Calculated properties

1. aluminum arsenide: GW (G0W0@PBE) computed band gap 2.05 eV; vs observed: band gap 2.17 eV (300 K)
2. Ge₃Si₃N₈ (R3), ε_biax = -3% in the (0001) plane: GLLB-SC electron effective mass 0.36 electron masses
3. Pt₃Zn₃Sn₂ (Pmm2), ε_biax = -2% in the (010) plane: DFT (PBEsol) (remark: doubtful) energy relative to the unstrained cell 7.229 meV/atom
4. YAlO3 (R-3c), -3.6% uniaxial strain along [0001]: HSE06@PBE computed smallest direct gap 6.809 eV
5. Al₅P₂As₃ (Imm2): PET-MAD-S 1.6+D3(BJ) (machine-learned potential) shear modulus (Hill average) 43.25 GPa, Young's modulus (Hill average) 108.6 GPa, Poisson's ratio (Hill average) 0.255, Vickers hardness (empirical estimate) 6.531 GPa, longitudinal speed of sound in a polycrystal 6.375 km/s, transverse speed of sound in a polycrystal 3.655 km/s
6. Mn₃Ni₆InGa₂ (P-3m1): DFT (PBE) magnetic moment 1.02 μB per atom
7. bcc iron (Im-3m): DFT (PBE) (remark: doubtful) bulk modulus 190 GPa; vs observed: bulk modulus 168 GPa (293 K)
8. Fe3NiN (Pm-3m): DFT-LDA magnetic moment 1.03 μB per atom; vs observed: saturation moment per atom 1.44 μB
9. Rb₂Au₂I₅Cl (Cm), ε_biax = -2% in the (100) plane: DFT (PBEsol) energy relative to the unstrained cell 4.506 meV/atom, mean in-plane stress, positive in tension -1.004 GPa
10. TiCo (R-3m): DFT (PBEsol) computed band gap 0.00 eV; vs observed: TiCo (Pm-3m): band gap 0 eV (a metal, no gap)
11. arsenic telluride, ultrathin sheet, uniaxial ε = +1.5% along the shortest lattice translation: DFT (PBEsol) transverse strain in the plane -0.693 %
12. potassium tantalate (Pm-3m): r2SCAN meta-GGA (remark: without LO-TO splitting) highest zone-center phonon 530 cm⁻¹; vs observed: highest zone-centre phonon 543 cm⁻¹ (powder, 300 K, infrared reflectivity)